Computed values

cubic BAs [F-43m] was studied in an independent-particle absorption spectrum (r²SCAN, shifted to G0W0's gap), where its calculated height of the onset of absorption above the band gap equals 2.24 eV, its birefringence at 589 nm equals 0.000 and its refractive index at 589 nm equals 3.01. Measurements on BAs (F-43m) find a refractive index of 3.04 (at 908 nm, Fabry-Perot interference).